Simulation summary

- SrAgAs (P6₃/mmc): PET-MAD-S 1.6 (machine-learned potential) cell volume per atom 24.8 A^3/atom [experimental value: volume = 24.55 Å³/atom (diffraction)]
- BaLaFe₂O₅ (P4/mmm): SevenNet-0 (machine-learned potential) cell volume per atom 14.2 A^3/atom
- Ti3TaMg2C2 (P3m1): DFT (PBEsol) cell volume per atom 15.2 A^3/atom
- Cs₂AgSnBr₅Cl (I4mm): DFT (PBEsol) cell volume per atom 32.5 A^3/atom
- CaMg5Se6 (C2/m), -0.8% biaxial strain in the (100) plane: PET-MAD-S 1.6 (machine-learned potential) cell volume per atom 21.2 A^3/atom
- Cs₄CuAgAs₂ (C2/m): r2SCAN meta-GGA cell volume per atom 36.1 A^3/atom
- ordered Ti₂PdSi₁.₅Ge₀.₅ (Amm2): HSEsol cell volume per atom 14.5 A^3/atom
- VZr₂S₃Se₃ (R3): r2SCAN+D3(BJ) cell volume per atom 22.3 A^3/atom
- Au₄In₃Sb₃ (P3m1), biaxially strained by -2% in the (0001) plane: DFT (PBEsol) cell volume per atom 23.3 A^3/atom
- RbLiAgF₆ (P3̄1c): r2SCAN meta-GGA cell volume per atom 16.4 A^3/atom
- La₂AgAs₂O (C2/m): DFT (PBEsol) cell volume per atom 21.6 A^3/atom
- Fe₂Pd₂Ni₃ (C2/m), biaxially strained by -0.8% in the (001) plane: PET-OMat-S (machine-learned potential) cell volume per atom 11.9 A^3/atom
- titanium (R3̄m), uniaxial strain ε = +1.6% along [11̄00]: r2SCAN meta-GGA cell volume per atom 17.5 A^3/atom [experimental value: unstrained Ti (P63/mmc): volume = 17.66 Å³/atom (diffraction)]
- In₃P₂Sb (I4/mmm), 3 GPa: MACE-MPA-0 (machine-learned potential) cell volume per atom 22.7 A^3/atom
- Al₃As₂Sb (P31m): DFT (PBEsol) cell volume per atom 24.9 A^3/atom
- Mg₂AgAlS₄ (I4̄): HSE06 hybrid DFT cell volume per atom 22.0 A^3/atom
- manganese(II) selenate (Cmcm), biaxially strained by -1.5% in the (001) plane: r2SCAN meta-GGA cell volume per atom 13.0 A^3/atom [experimental value: unstrained MnSeO4 (Pnma): volume = 13.39 Å³/atom (diffraction)]
- α-cristobalite germanium(IV) oxide, biaxially strained by +0.8% in the (100) plane: MACE-MPA-0+D3(BJ) (machine-learned potential) cell volume per atom 15.1 A^3/atom [experimental value: unstrained GeO2 (P42/mnm): volume = 9.23 Å³/atom (diffraction)]
- Ge5SSe3Te (R3m): r2SCAN meta-GGA cell volume per atom 23.9 A^3/atom
- Pt₅Al₃ (Pbam): r2SCAN+SOC cell volume per atom 14.5 A^3/atom
- NaLa₂TlSe₃S (P1): HSE06 hybrid DFT cell volume per atom 30.2 A^3/atom
- MoTaS₄ (P6̄m2), uniaxial strain ε = -1.5% along [0001]: rev-vdW-DF2 cell volume per atom 18.3 A^3/atom
- Ca₂Ag₂PbSn₃ (Cm), 0.5 GPa: r2SCAN+SOC cell volume per atom 25.5 A^3/atom
- rhodochrosite (manganous carbonate), uniaxial strain ε = -1% along [0001]: r2SCAN meta-GGA cell volume per atom 10.2 A^3/atom [experimental value: unstrained MnCO3 (R-3c): volume = 10.28 Å³/atom (diffraction)]
- Ga₄AlB₃P₈ (Pmm2): DFT (PBEsol) cell volume per atom 16.7 A^3/atom
- Bi₂SbAsS₆Se₂ (P1): PET-MAD-S 1.6 (machine-learned potential) cell volume per atom 30.4 A^3/atom
- Be2ZnS2Se (Cmc21): MACE-MPA-0 (machine-learned potential) cell volume per atom 17.2 A^3/atom
- Sb8Se5STe6 (Cm): MACE-MPA-0+D3(BJ) (machine-learned potential) cell volume per atom 28.5 A^3/atom
- xenon (Fm3̄m): DFT-LDA cell volume per atom 50.0 A^3/atom
- BaEuIrZn6 (P3m1): HISS cell volume per atom 21.2 A^3/atom
- CdAu₅P (P4/mmm): DFT (PBEsol) cell volume per atom 17.6 A^3/atom
- PtMoO4 (P-1): PET-MAD-S 1.6 (machine-learned potential) cell volume per atom 10.9 A^3/atom